Simulation summary

DFT (r2SCAN) gives NaLi2H3 in Immm a ρ_calc of 1.08 g/cm³ and an E_coh of 2.24 eV/atom.

G0W0 with spin-orbit coupling gives SrSiH6 in R-3m a calculated E_gap of 4.19 eV.

DFT (r2SCAN) gives Sr4PbO5 in I4/m a highest hole effective mass in any crystal direction of 13.753 m_0 and a splitting between the top two valence bands at the VBM of 1.64 eV.

DFT (r2SCAN) gives YThH6 in Pm-3 a magnetic moment per atom of 0.00 Bohr magnetons per atom.

DFT (r2SCAN) gives IrPS in Pmn21 an E_form of -0.84 eV/atom.

DFT (PBEsol) gives the Nb6GaTe (201) surface in Pm-3 a surface energy σ of 2.17 J m⁻².

r²SCAN+rVV10 predicts that Hf2Te4O11Cl2 in P-1 has a frequency of the lowest Γ-point optical mode of 47 cm-1, a highest phonon frequency at Γ with the non-analytical term correction of 948 cm-1 and a lowest principal value of static εr of 10.30.

an independent-particle absorption spectrum (r²SCAN+rVV10, shifted to HSE06's gap) predicts that Tl2I3Br in I4mm (gap: HSE06, wavelength: 1550, thickness: 500) has a calculated blueshift of the optical absorption onset from the electronic band gap of 0.39 eV, a polarization-dependent absorption edge shift of 0.00 eV, a linear absorption coefficient at a wavelength of 1550 nm of 0.00 per μm, a maximum theoretical power conversion efficiency (PCE) of a solar absorber layer 500 nm thick of 9.9 %, a n at 1550 nm of 2.58 and a Δn at 1550 nm of 1.099.

HSE06+D3 predicts that ZrSe2S in P2_1/m has a volume of 21.6 Å³ per atom.

hybrid DFT (HSE06) predicts that stannite-type Cu2HgSnSe4 has a calculated smallest direct band-gap energy Eg,dir of 0.35 eV, a ρ_calc of 6.35 g/cm³ and a formation energy ΔEcp relative to the most competing phases of -17 meV per atom. As measured, it has a band gap of 0.17 eV (stannite, 300 K, direct) and a density of 6.47 g/cm³ (tetragonal, experimental density).

a learned potential, harmonic, on a structure that the potential relaxed and DFT didn't predicts that orthorhombic zinc germanium nitride in Pna2_1 (element: Ge) has a lowest zone-center optical phonon frequency (MLIP, imaginary shown as negative) of 135 cm-1, a highest zone-centre mode wavenumber from an ML force field neglecting LO/TO splitting of 809 cm-1, a lowest cell-doubling zone-boundary phonon frequency (MLIP, imaginary modes shown as negative) of 100 cm-1, an imaginary soft-mode frequency from an ML potential (most negative value, 0 if none) of 0 cm-1, a maximum phonon frequency (machine-learning potential) of 874 cm-1 and a MLIP-predicted mean phonon wavenumber of 427 cm-1. Measurements on it find a highest zone-centre phonon of 785.9 cm⁻¹ (single crystal, polarized micro-Raman).

PBEsol, harmonic gives SrIr3Al2 in P6/mmm a lowest non-acoustic phonon frequency at Γ using the PBEsol functional (negative values denote imaginary modes) of -90 cm-1, a highest Γ-point phonon frequency without LO-TO splitting (PBEsol) of 416 cm-1, a PBEsol frequency of the softest cell-doubling mode (negative values denote imaginary modes) of -72 cm-1, a PBEsol minimum phonon frequency ω_min (negative if imaginary, otherwise set to 0) of -90 cm-1 and a maximum lattice vibrational frequency at the PBEsol level of 441 cm-1.

r²SCAN+rVV10, from the Fermi surface gives Ti2Au2Cd5 in I4/mmm a mean plasma frequency of 5.13 eV.

DFT (r2SCAN) gives scandium pyrogermanate (Sc2Ge2O7) in I-42d an E_form of -2.77 eV/atom.

DFT (r2SCAN) predicts that CsRh2BiAs in P4/nmm has an E_form of -0.52 eV/atom.

AMSET (r²SCAN's bands fitted to HSE06's, with spin-orbit coupling) predicts that MgHgO2 in P6_3/mmc (temperature: 300, bands: hse06, carriers: holes, doping: 19) has a μh (AMSET, 300 K) of 18 cm²/(V s), a hole drift mobility along the second-best axis at room temperature from AMSET of 12 cm²/(V s), a fraction of hole scattering due to polar phonons in the pure crystal at room temperature of 94 %, a hole POP scattering rate at room temperature (undoped crystal) of 40.7 per ps, a hole mobility at p = 10¹⁹ cm⁻³ and 300 K (AMSET) of 10 cm²/(V s) and a p-type conductivity at p = 10¹⁹ cm⁻³ and 300 K (AMSET) of 17 S/cm.